Simulation summary

With PBEsol, we obtain for YTi$_3$N$_4$ (yttrium titanium nitride) (P6$_3$/mmc) (lattice fixed to that of YHf$_3$N$_4$) an elastic constant C33 of 303.6 GPa, an elastic constant C44 of 95.16 GPa, a Poisson's ratio (Hill average) of 0.172, a longitudinal speed of sound in a polycrystal of 7.269 km/s, a transverse speed of sound in a polycrystal of 4.573 km/s and an elastic Debye temperature of 654.7 K.
With SCAN, we obtain for PbSe$_2$ (lead diselenide) (Fm$\bar{3}$m) a density of states within about 0.2 eV of the Fermi level of 1.357 states/eV per atom and a mean Fermi velocity of 3.764 10⁵ m/s.
With HSE06, we obtain for InAl$_4$P$_2$As$_3$ (I$\bar{4}$m2) a formation energy of -0.6 eV/atom.
Calculations on MnAl2Ge (Cmcm) (spins alternating (100) planes) with PBEsol yield a net magnetic moment of 0.0 μB/atom.
With HSE06+D3(BJ), we obtain for C$_{20}$H$_{20}$F$_6$O$_4$PS$_{12}$ (P$\bar{1}$) (-0.75% uniaxial deformation along [010]) a calculated band gap of 0.0 eV.
Measurements on unstrained LaSF (P4/nmm) find a = 4.042, c = 6.96 Å (powder X-ray diffraction). Measurements on unstrained LaSF (tetragonal PbFCl type, P4/nmm) find a density of 5.54 g/cm³ (298 K, directly measured, not X-ray). With PBEsol, we obtain for PbFCl-type lanthanum fluorosulfide (+0.5% isotropic strain within the (001) plane) a lattice constant a of 4.025 Å, a lattice constant c of 6.867 Å, a density of 5.672 g/cm³, a mean distance to the nearest neighbour of 2.669 Å, a shortest distance from La to its first shell of neighbours of 2.560 Å and a longest distance from La to its first shell of neighbours of 2.560 Å.
Calculations on Hf$_2$SnS$_5$Te (P3m1) (+1.5% isotropic strain within the (0001) plane) with r²SCAN (remark: doubtful: the average over energy may be far from the value at the Fermi level itself, and can even change the other way) yield a density of states within about 0.2 eV of the Fermi level of 0.096 states/eV per atom.
With r2SCAN+D3(BJ)-ATM, we obtain for C$_7$H$_6$IN$_3$O$_4$S$_2$ (P1) a formation energy of -0.3 eV/atom.
With r²SCAN, we obtain for Ge$_4$Si$_7$C (Pm) a density of states within about 0.4 eV of the Fermi level of 0.056 states/eV per atom.
Calculations on RuN$_4$ (ruthenium nitride) (P$\bar{1}$) with r²SCAN (remark: doubtful: the average over energy may be far from the value at the Fermi level itself, and can even change the other way) yield a density of states within about 0.2 eV of the Fermi level of 0.262 states/eV per atom.
With r2SCAN+SOC, we obtain for the Au-Hg compound AuHg$_4$ (I4/m) a density of states within about 0.2 eV of the Fermi level of 0.339 states/eV per atom.
With PET-OMat-S (machine-learned potential), we obtain for MnCu4Sn (R3m) a formation energy of 0.1 eV/atom.
Calculations on the Fe-Pd-Ti compound FePdTi$_2$ (P4/mmm) with PBEsol yield a density of 7.636 g/cm³, a mean distance to the nearest neighbour of 2.632 Å, a lattice constant a of 4.249 Å, a lattice constant c of 3.107 Å and a mean distance from the Fe site to its 12 nearest neighbours of 2.756 Å.
With TPSSh, we obtain for NiPbH$_6$ (nickel lead hydride) (R$\bar{3}$m) (+1.2% isotropic strain within the (10$\bar{1}$0) plane) a calculated band gap of 3.0 eV.
Calculations on the Al-Ti-W compound AlTi$_4$W$_5$ (P4/mmm) with PBEsol (remark: doubtful) yield a longitudinal speed of sound in a polycrystal of 4.768 km/s, a transverse speed of sound in a polycrystal of 2.113 km/s and an elastic Debye temperature of 285.3 K.
With vdW-DF2, we obtain for KPH (P1) (-3% uniaxial deformation along [100]) a mean electron effective mass of 0.46 m_e.